W3VS8 (space group Pmm2) by GFN1-xTB (tight binding) (remark: doubtful: it relaxed to a cell whose proportions differ from the given one's by over 8%) -> atomic volume 17 Å³ per atom
TiO$_2$, (110) slab, about 10 Å thick, with selenium in place of the outermost oxygen by HSE03 -> magnetic moment per atom 0.0 Bohr magnetons per atom
Mg4GeSnO8 (space group P3m1), Ag substituting for Mg (site 2 of 2), 1 in 8 by HSE06 -> calculated widest band gap in the vicinity of the Fermi level 1.661 eV, calculated gap between the highest occupied and lowest unoccupied levels 0.000 eV, total spin magnetic moment of the cell 1 Bohr magnetons, largest local magnetic moment (spin contribution) 0.453 Bohr magnetons
TiSi$_2$O$_6$ (space group C222), neutral O monovacancy (next to 2 Si), 36-site supercell by vdW-DF-cx -> calculated widest band gap in the vicinity of the Fermi level 3.681 eV, calculated gap between the highest occupied and lowest unoccupied levels 3.681 eV
InAl$_2$GaAsPSb$_2$ (space group Cm) by SevenNet-l3i5 (machine-learned potential) -> formation energy -0.3 eV atom⁻¹
HfN(10$\bar{1}$0) surface (space group P6$_3$/mmc), film 8.1 angstroms in thickness by vdW-DF-C09 (remark: doubtful: it includes the strain energy of another functional's geometry) -> surface energy γ 2.7 J m-2
Si3C2Ge (space group I-4m2), (100) surface, 8.2 Å film by LDA (remark: doubtful: it includes the strain energy of another functional's geometry) -> surface energy γ 1.6 J m-2
InSe (space group R3m), ultrathin sheet, 1 ML by r2SCAN (remark: doubtful: it includes the strain energy of another functional's geometry) -> formation energy -0.7 eV atom⁻¹
Hf$_2$N$_2$O(101) surface (space group I4/mmm), film 7.4 angstroms in thickness by TPSS (remark: doubtful: it includes the strain energy of another functional's geometry) -> surface energy γ 1.1 J m-2
ScInN$_2$ (space group P4/mmm), substitutional Ge impurity at the N site (next to 2 In and 4 Sc), 1/16 substitution by PBEsol -> energy of substitution 5.5 eV
CaCrO4 (space group I41/amd) by PBEsol+U -> atomic volume 13 Å³ per atom; vs measured: volume 13.89 Å³/atom (diffraction)
MgZnSi2O6 (space group C2/c) by PBE (remark: doubtful: it includes the strain energy of another functional's geometry) -> formation energy -2.5 eV atom⁻¹
PdNi$_3$Si$_4$ (space group Pm) by PBEsol -> unit-cell edge length a 5.249 Å, unit-cell edge length b 3.352 Å, lattice parameter c 5.693 Å, density 6.546 g/cm^3, average nearest-neighbor distance 2.297 Å, mean Ni–neighbor distance (10 nearest neighbors) 2.499 Å
ZrSiC$_2$ (space group P3m1) by PBE -> calculated widest band gap in the vicinity of the Fermi level 0.784 eV, calculated gap between the highest occupied and lowest unoccupied levels 0.784 eV
TaNbC(11$\bar{2}$0) surface (space group P3m1), film 6.2 angstroms in thickness by PBEsol -> surface energy γ 3.6 J m-2
VMoS$_2$Se$_2$ (space group P$\bar{6}$m2), +2.4% biaxial strain in the (0001) plane, indexed on the ordered cell by PBE+D3(BJ) -> average DOS within approximately ±0.4 eV of the Fermi level 0.237 states/eV per atom, spin polarisation near the Fermi level -15.42 %, largest local magnetic moment (spin contribution) 0.843 Bohr magnetons
TiBiFe2O6 (space group R3) by PBEsol (remark: not the ground state) -> density 6.691 g/cm^3, average nearest-neighbor distance 1.987 Å, unit-cell edge length a 5.304 Å, lattice parameter c 14.20 Å, mean Fe–neighbor distance (6 nearest neighbors) 2.095 Å
Ba2ZrTaO6 (space group Fm-3m) by PBE -> average DOS within approximately ±0.4 eV of the Fermi level 0.192 states/eV per atom
CdGeCl$_6$ (space group R3) by PBE+D3(BJ) -> C$_{33}$ 19.08 GPa, C$_{44}$ 4.28 GPa, Poisson's ratio ν$_H$ in the Hill approximation 0.294
TiTaC$_2$ (space group Pmmn), substitutional vanadium impurity at the Ti site, 1/8 substitution by PET-OMat-S (machine-learned potential) -> energy of substitution 1.2 eV
SiO2 (space group Cc), (010) surface, 8.8 Å film by LDA (remark: doubtful: it includes the strain energy of another functional's geometry) -> surface energy γ 1.9 J m-2; vs measured: SiO2 (phase not stated): mean surface energy 0.2577 J/m² (powder, filler surface in air, sum of dispersion and polar components, gravimetric wetting measurement)
alpha-PbF2 (space group Pnma), (001) surface, 11.7 Å film by HSE06@PBE -> calculated band gap 5.7 eV; vs measured: bulk PbF2 (phase not stated): band gap 5.8 eV (300 K)
SrCo$_2$As$_2$ (space group I4/mmm) by r2SCAN -> average DOS within approximately ±0.4 eV of the Fermi level 0.556 states/eV per atom, spin polarisation near the Fermi level 13.79 %, largest local magnetic moment (spin contribution) 0.739 Bohr magnetons
CuGaTe2 (space group R-3m), (11-20) surface, 8.1 Å film by rSCAN (remark: doubtful: it includes the strain energy of another functional's geometry) -> surface energy γ 0.3 J m-2
Ta$_3$Nb$_2$Si$_3$C$_2$ (space group Imm2) by PBEsol -> mean Si–neighbor distance (6 nearest neighbors) 2.614 Å
TiIrSi$_2$ (space group P2$_1$/m), neutral Ti monovacancy, 32-site supercell by r2SCAN -> average DOS within approximately ±0.4 eV of the Fermi level 0.468 states/eV per atom
Ca$_3$Cu$_2$O$_4$Cl$_2$(101) surface (space group I4/mmm), film 3.8 angstroms in thickness by r2SCAN -> average DOS within approximately ±0.2 eV of the Fermi level 0.289 states/eV per atom
MgZn$_2$Te$_3$(11$\bar{2}$0) surface (space group P3m1), film 8.7 angstroms in thickness by r2SCAN -> CBM depth below vacuum 3.1 eV
rock-salt ScN(110) surface, film 9.5 angstroms in thickness by PET-OMat-S (machine-learned potential) -> surface energy γ 2.6 J m-2
SnGeO4 (space group Cmmm) by PBE -> unit-cell edge length a 6.527 Å, unit-cell edge length b 6.645 Å, lattice parameter c 3.086 Å, density 6.334 g/cm^3, average nearest-neighbor distance 1.952 Å, mean Ge–neighbor distance (6 nearest neighbors) 1.946 Å
hcp Y(10$\bar{1}$0) surface, film 18.7 angstroms in thickness by r²SCAN+rVV10 -> average DOS within approximately ±0.2 eV of the Fermi level 1.772 states/eV per atom
Hf$_2$VS$_6$ (space group C2/m) by MACE-MPA-0 (machine-learned potential) (remark: doubtful: it includes the strain energy of another functional's geometry) -> formation energy -1.3 eV atom⁻¹